First-principles data

PET-MAD-S 1.6 (machine-learned potential) run on HfTaSSe3, free-standing 2D crystal, in-plane strain: +1.6%, biaxial finished: energy difference ΔE with respect to the unstrained lattice = 5.483 meV/atom, mean in-plane stress (σxx + σyy)/2 (negative in compression) = 1.405 N/m
PBE run on CuAgN2O4 in Cm, no. 8 finished: formation energy per atom = -0.16 eV per atom
r2SCAN run on lanthanum hexaboride in Pm-3m, no. 221 finished: unit cell dimension a = 4.152 Å, crystallographic density Dx = 4.726 g cm⁻³, mean NN distance = 1.859 Å, shortest center-to-vertex distance in the B coordination polyhedron = 1.660 Å, longest center-to-vertex distance in the B coordination polyhedron = 1.762 Å [measured: a = 4.156 Å (cubic hexaboride, 300 K, neutron powder diffraction), density 4.73 g/cm³]
optB86b-vdW run on Pt2Si3C3Sn2 in P3m1, no. 156, biaxial ε∥ = -2.4%, (11-20) plane finished: mean density of states in a window of roughly ±0.2 eV centred on EF = 0.233 states/eV per atom
PBE run on K in Fm-3m finished: cell volume per atom = 63.2 A^3/atom [measured: K (Im-3m): volume 71.77 Å³/atom (66 K, diffraction)]
PBEsol run on Fe3Co10Pd in P3m1, no. 156 finished: calculated electronic band gap = 0.00 eV
PET-MAD-S 1.6 (machine-learned potential) run on ordered Mg0.25Cd0.75S in Amm2, no. 38 finished: formation energy per atom = -1.04 eV per atom
WC run on CoAl3 in Pm-3m, -1.2% uniaxial strain along [111] (remark: doubtful) finished: mean Fermi speed = 5.553 10⁵ m/s
SCAN run on BaCaSn2O6 in P4/mmm, no. 123 finished: calculated direct band gap = 1.522 eV
rigid-ion Morse (force field) run on MgMnO2 in P3m1, no. 156 (remark: not the ground state) finished: bulk elastic modulus = 96 GPa
HSE06@PBE run on SnGe3Si2N8 in Pm, +1.5% shear strain between [001] and [010] finished: calculated direct band gap = 3.475 eV
PBE run on Mn2SSe in R-3m, spins alternating (0001) planes finished: crystallographic density Dx = 5.054 g cm⁻³, mean NN distance = 2.596 Å
PBE run on 15R-ZnS in R3m finished: cell volume per atom = 20.2 A^3/atom [measured: volume 19.85 Å³/atom (15-layer polytype, diffraction)]
PBEsol run on rutile-type zirconia, (001) biaxial strain, ε∥ = +3.6%, ε⊥ = 0 (remark: without LO-TO splitting) finished: highest optical phonon frequency at Γ = 688 cm^-1 [measured: unstrained ZrO2 (monoclinic, P21/c): highest zone-centre phonon 757 cm⁻¹ (highest Raman-active mode, Raman spectroscopy)]
r2SCAN run on Li2SrTa2Se7 in I4/mmm, on the lattice of Li2SrTa2S7 finished: mean density of states in a window of roughly ±0.4 eV centred on EF = 0.162 states/eV per atom
PBE run on KYO2 in R-3m, no. 166 finished: electron band mass = 0.71 m_e